Calculated properties

monoclinic IrPtGe2 in P2_1/m by r2SCAN → calculated band gap 0.00 eV
MgAg3ZnGa in P21/m, (001) surface, 8.9 Å film by r2SCAN+SOC → calculated band gap 0.00 eV
tetragonal CuGa2AsTe2 (100) surface in I-4m2, 10.4 Å thick film by MS0 (remark: doubtful: the gap is so narrow that the bands may be crossed or inverted) → calculated band gap 0.02 eV
trigonal TaSeTe in P3m1, freestanding sheet, 1 layer thick by HISS → calculated band gap 0.00 eV
rhombohedral HgGa4Sb4Te (11-20) surface in R3m, 8.7 Å thick film by HSEsol → calculated band gap 1.14 eV
trigonal Zn4SSe3 (11-20) surface in P3m1, 7.9 Å thick film by HISS → calculated band gap 3.72 eV
MgSc5Ir4 in P4/mmm, (110) surface, 6.6 Å film by TM → calculated band gap 0.00 eV
tetragonal Hf5VNb2Co4 in I4/mmm by r2SCAN → calculated band gap 0.00 eV
Ni8ZnSi2 in Immm, (001) surface, 10.6 Å film by HSE06 → calculated band gap 0.00 eV
RuAl2 in Fddd, (010) surface, 6.0 Å film by HSE06 → calculated band gap 0.00 eV [lab value: bulk RuAl2 (Fddd): band gap 0.3 eV (polycrystal, 95% dense, Arrhenius fit of resistivity above 500 K)]
monoclinic Na5Cl4Br (110) surface in C2/m, 7.6 Å thick film by HISS → calculated band gap 6.13 eV
monoclinic CuBi3O6 (110) surface in P2/m, 9.5 Å thick film by r2SCAN+D4 → calculated band gap 0.42 eV
monoclinic FrAsSe3 (100) surface in P2_1, 4.9 Å thick film by HSE06 → calculated band gap 1.29 eV
trigonal Ca3Zn2Ga (11-20) surface in P-3m1, 7.7 Å thick film by r2SCAN → calculated band gap 0.00 eV
rhombohedral SnGeSeTe (010) surface in R3m, 8.3 Å thick film by HISS → calculated band gap 1.13 eV
monoclinic SrCa3SiGe in Pm by B3PW91 → calculated band gap 1.27 eV